Computed values

* CdSnZnO3 (P4mm), on the lattice of MgSnZnO3: LDA (remark: doubtful) density of states within about 0.4 eV of the Fermi level 0.181 states/eV per atom
* rhenium ditelluride (Pa-3, cubic), (110) plane strained biaxially by +1.6%: CHGNet 0.3.0 (machine-learned potential) energy relative to the unstrained cell 5.808 meV/atom, mean in-plane stress, positive in tension 2.443 GPa
* TaTiSi2 (Cmmm): r2SCAN volume 15.1 Å³ per atom
* VSn2S6, freestanding sheet, +2% in-plane biaxial strain: SevenNet-l3i5 (machine-learned potential) energy relative to the unstrained cell 7.125 meV/atom, mean in-plane stress, positive in tension 1.453 N/m
* SnTiSe4 (P-3m1, trigonal): LDA (remark: without LO-TO splitting) highest zone-center phonon 274 cm⁻¹
* alpha-quartz germanium oxide: PBE volume 14.4 Å³ per atom; vs experiment: volume 13.54 Å³/atom (298 K, diffraction)
* ordered ZnS0.5Se0.5 (R-3m, rhombohedral): vdW-DF volume 19.0 Å³ per atom
* TaVS5 (Pmm2, orthorhombic), 6 GPa: LDA volume 18.8 Å³ per atom
* ordered Ta0.5Nb0.5Re (P2/m, monoclinic): PET-MAD-S 1.6 (machine-learned potential) lowest optical phonon at the zone centre (negative if imaginary) 98.34 cm⁻¹
* wurtzite boron monophosphide: PET-OMAD-S (machine-learned potential) bulk modulus 162 GPa; vs experiment: BP (F-43m): bulk modulus 175 GPa (polycrystal, 298 K)
* BeZnSnGeP4 (I-4, tetragonal), strained +1.5% in shear between [001] and [110]: HSE06@PBE calculated smallest direct gap 1.850 eV
* SnSi3C4 (Amm2), +1.6% uniaxial strain along [100]: SevenNet-l3i5 (machine-learned potential) volume 11.9 Å³ per atom